DFT results

With GGA-PBEsol, we obtain for ScAl₂B₅As₈ in Cm a volume of 16.8 Å³/atom.

Measurements on unstrained Nb3Sb (Pm-3n) find a volume of 18.19 Å³/atom (diffraction). Calculations on A15 Nb₃Sb (-1% uniaxial strain along [110]) with GGA-PBE yield a volume of 18.4 Å³/atom.

With LDA, we obtain for RuCo in P2/m (remark: doubtful) a volume of 11.5 Å³/atom.

Calculations on CuSb4AlTe8 in C2/m (+2% uniaxial strain along [010]) with rev-vdW-DF2 yield a lattice constant a of 26.61 Å, a lattice constant b of 4.324 Å, a lattice constant c of 7.275 Å, a density of 6.366 g/cm³, a mean distance to the nearest neighbour of 2.894 Å and a shortest distance from Sb to its first shell of neighbours of 2.913 Å.

Measurements on WO3 (P21/c) find a smallest direct gap of 3.5 eV (direct optical gap, photoelectrochemical). Calculations on tungsten(VI) oxide in P1 with rSCAN yield a calculated smallest direct gap of 3.201 eV.

As measured, Ir (Fm-3m) has a volume of 14.15 Å³/atom (diffraction). Calculations on hcp iridium with GGA-PBEsol yield a volume of 14.1 Å³/atom.

As measured, MgGeO3 (R-3) has a highest zone-centre phonon of 722 cm⁻¹ (powder, Raman and infrared spectroscopy). Calculations on ilmenite-type MgGeO3 in R-3 with rigid-ion Morse (force field) (remark: without LO-TO splitting) yield a highest zone-center phonon frequency of 864 cm-1.

Calculations on In₂GaAlO₆ (indium gallium aluminum oxide) in P6̄m2 (-3% uniaxial strain along [11-20]) with LDA yield a mean transverse strain of 1.004 %.

With vdW-DF-C09, we obtain for CaCu5-type lanthanum pentanickel (+3% biaxial strain in the (11-20) plane) (remark: doubtful: the smearing may have much effect on the result) a spin polarisation near the Fermi level of -18.01 % and a largest spin moment on one atom of 0.233 μB.

With r²SCAN, we obtain for ordered Si₀.₅Ge₀.₅ in Pmm2 a lattice constant a of 3.923 Å, a lattice constant b of 3.925 Å, a lattice constant c of 16.63 Å, a density of 3.919 g/cm³, a mean distance to the nearest neighbour of 2.391 Å and a shortest distance from Si to another atom of 2.368 Å.

With MACE-MPA-0 (machine-learned potential), we obtain for L12 Fe₃Ni (remark: doubtful: the cell is unstable against strain in DFT) a shear modulus (Hill average) of 46.29 GPa, a Young's modulus (Hill average) of 124.3 GPa, an elastic constant C11 of 152.0 GPa, an elastic constant C12 of 121.2 GPa, an elastic constant C44 of 92.61 GPa and a Poisson's ratio (Hill average) of 0.343.

Calculations on Cd4HgSe5 in I-4m2 with PBEsol+D3(BJ) yield a volume of 28.1 Å³/atom.

With HSE06@PBE, we obtain for ordered Ga₀.₈Al₀.₂P in I4̄ (on the lattice of Ga4AlAs5) a calculated band gap of 1.94 eV.

With GGA-PBE, we obtain for KCa₄AsO₃ in P6̄m2 (-3% biaxial strain in the (10-10) plane, other dimensions held) a mean distance to the nearest neighbour of 2.344 Å, a shortest distance from As to its first shell of neighbours of 2.958 Å and a longest distance from As to its first shell of neighbours of 2.962 Å.

With WC, we obtain for triniobium tin in Pm3̄m (+3.6% shear strain between [001] and [110]) a density of states within about 0.2 eV of the Fermi level of 0.997 states/eV per atom, an energy relative to the unstrained cell of 6.227 meV/atom and a shear stress of 3.056 GPa.

With RPBE, we obtain for SnZnO₂ (tin zinc oxide) in P4mm (remark: doubtful: it includes the strain energy of another functional's geometry) a formation energy of -1.01 eV/atom.